Simulation summary

We ran DFT-r2SCAN on NbGeAs (P4/nmm, No. 129) and found that its V/N is 17.0 Å³ per atom.

We ran DFT-r2SCAN on BePd$_{7}$ (R3, No. 146) and found that its V/N is 14.3 Å³ per atom.

When rhombohedral Bi$_{2}$Se$_{3}$ (R$\bar{3}$m, No. 166) is calculated with r2SCAN, of the electrons alone, the linear birefringence is 0.950 and the index of refraction is 3.910.

We ran G0W0 from r2SCAN (with r2SCAN's spin-orbit coupling added) on BiSrO$_{2}$Cl (Cmcm, No. 63) and found that its calculated direct QP gap (G₀W₀+SOC) is 4.97 eV and its calculated minimum direct gap minus fundamental gap from G0W0 with spin-orbit coupling is 0.05 eV.

When LaNaO$_{2}$ (I4$_{1}$/amd, No. 141) is calculated with r2SCAN+rVV10, the magnetic moment is 0.00 Bohr magnetons per atom.

When Zn$_{3}$AcN$_{3}$ (R$\bar{3}$c, No. 167) is calculated with DFT-HSE06, the V/N is 16.5 Å³ per atom.

We ran r2SCAN+rVV10 on In$_{2}$NaS$_{3}$ (P$\bar{3}$m1, No. 164) and found that its width of the transparency window above the lowest plasmon is 1.17 eV, its bandwidth of hyperbolic dispersion is 1.07 eV, its C* is 4, its L* value is 49, its CIE a* is -2 and its CIE b* is -3.

We ran DFT-r2SCAN on Al$_{2}$Mg (I4$_{1}$/amd, No. 141) and found that its E$_{f}$ is 0.02 eV/atom.

When Cu$_{3}$KTe$_{2}$ (C2/m, No. 12) is calculated with r2SCAN+rVV10, the mass density is 5.90 g/cm^3, the formation energy ΔE$_{cp}$ relative to the most competing phases is 25 meV atom⁻¹ and the E$_{coh}$ is 3.44 eV/atom.

When LaBi2O4Cl (P21/c) is measured, the band gap is 2.79 eV (powder, optical absorption edge). We ran DFT-HSE06 on LaBi2O4Cl (P4/mmm) and found that its calculated minimum direct energy gap is 2.76 eV.

Experiment gives SnAuSc (F-43m) a volume of 22.04 Å³/atom (diffraction). When MgAgAs-type SnAuSc is calculated with DFT-r2SCAN, the V/N is 22.5 Å³ per atom.

When Nb$_{3}$Na$_{2}$RbO$_{9}$ (P3c1, No. 158) is calculated with r2SCAN+rVV10, the ε$_{s}$ is 41.6.

When AlCaCsTe$_{3}$ (Cmcm, No. 63) is calculated with DD-r2SCANH with spin-orbit coupling, the energy by which the lowest direct gap exceeds the band gap with the DD-r2SCANH functional is 0.00 eV.

We ran DFT-r2SCAN on AlCo$_{2}$Sc (Fm$\bar{3}$m, No. 225) and found that its calculated band gap is 0.00 eV.

We ran r2SCAN+rVV10 on RuMg$_{2}$H$_{6}$ (Fm$\bar{3}$m, No. 225) and found that its mass density is 3.62 g/cm^3, its formation energy ΔE$_{cp}$ relative to the most competing phases is -103 meV atom⁻¹ and its E$_{coh}$ is 3.11 eV/atom.

When InCdNi$_{3}$S$_{2}$ (R$\bar{3}$m, No. 166) is calculated with DFT-r2SCAN, the V/N is 16.1 Å³ per atom.

When KIrSnH6 (R3m) is calculated with G0W0 from r2SCAN (with r2SCAN's spin-orbit coupling added), the calculated direct QP gap (G₀W₀+SOC) is 3.09 eV and the calculated minimum direct gap minus fundamental gap from G0W0 with spin-orbit coupling is 0.08 eV.

We ran DFT-PBEsol on YPt2Al2 (I4/mmm) and found that its magnetic moment is 0.00 Bohr magnetons per atom.

We ran DFT-r2SCAN on CdBaSb$_{2}$ (I4/mmm, No. 139) and found that its minimum principal-axis plasma energy ħω_p,min is 0.31 eV, its solar absorptance of a flat surface is 55 %, its −ε$_{1}$/ε$_{2}$ at 350 nm is 0.00, its reflectance R at λ = 350 nm is 48 %, its light transmittance τ$_{v}$ of a layer of thickness 10 nm under daylight illumination is 47 % and its difference in reflectivity between polarization directions at a wavelength of 350 nm is 1 points.

When Ge$_{2}$TeSe (R3m, No. 160) is calculated with derived from G0W0 from r2SCAN, the one-shot GW band gap is 0.55 eV.

We ran isotropic Eliashberg theory in r2SCAN on In$_{3}$Ni$_{2}$ (P$\bar{3}$m1, No. 164) and found that its isotropic Eliashberg T$_{c}$ (r2SCAN) is 0.0 K.

We ran DFT-HSE06 on Ga$_{2}$MgGe$_{2}$O$_{8}$ (Cmce, No. 64) and found that its V/N is 10.4 Å³ per atom.

We ran r2SCAN+rVV10, from the Fermi surface on KNb6S8 (P-3) and found that its average unscreened plasma frequency is 2.22 eV.

When BiHF$_{6}$ (P2$_{1}$, No. 4) is calculated with r2SCAN+rVV10, the calculated band gap is 2.59 eV.